Calculated properties

Pb2IrO6 (Pbcn)
functional: r2SCAN
volume: 13 A^3/atom

La-Pd-Pb compound LaPdPb (#189)
functional: r2SCAN
volume: 25 A^3/atom

ZnBeTe2 (Pna21)
functional: r²SCAN+rVV10
net magnetic moment μ: 0.0 Bohr magnetons per atom

Ge₃Te₄ (#166)
functional: r2SCAN
volume: 28 A^3/atom

CuInSnSe4 (I-4)
functional: HSE06
calculated bandgap: 1.4 eV
experimental value: CuInSnSe4 (tetragonal): band gap 0.71 eV

barium copper selenide (BaCu₃Se₃) (#12)
functional: r²SCAN+rVV10
volume: 21 A^3/atom

cadmium gallium tin arsenide (CdGa₂SnAs₄) (#121)
functional: r²SCAN+rVV10
shear modulus of elasticity: 34 GPa
Young's modulus E: 87 GPa

La-Pd-Ga compound La₃Pd₄Ga₇ (#12), (100) surface
functional: r²SCAN+rVV10
surface energy per unit area: 1.3 J/m²

calcite LuBO₃
functional: r2SCAN
shear modulus of elasticity: 70 GPa
Young's modulus E: 184 GPa

Li₃Ni₂SbO₆ (#12)
functional: r²SCAN+U
volume: 9 A^3/atom
experimental value: volume 9.40 Å³/atom (298 K, diffraction)

Al2MoO6 (P42/mnm)
functional: r2SCAN
volume: 10 A^3/atom

Cu₂ZnSiTe₂Se₂ (#5)
functional: r²SCAN+rVV10
incompressibility: 65 GPa

β-LiAlO₂
functional: r2SCAN
calculated density: 2.72 g/cm3
decomposition energy (negative if stable): 6 meV/atom
cohesive energy (E_coh): 5.67 eV per atom
experimental value: density 2.685 g/cm³ (β, orthorhombic)

indium gallium phosphide (InGa₂P₃) (#9)
functional: a search for surface states (r²SCAN)
remark: may differ on a face or cut of like energy
surface band gap (semilocal DFT): 1.46 eV

PrTiN2 (R-3m)
functional: r2SCAN
formation energy from the elements: -1.5 eV per atom

Y3GaO6 (Cmc21)
functional: an optimally tuned hybrid (PBE-based, with a spin-orbit correction)
min. direct gap minus E_g (optimally tuned hybrid DFT): 0.13 eV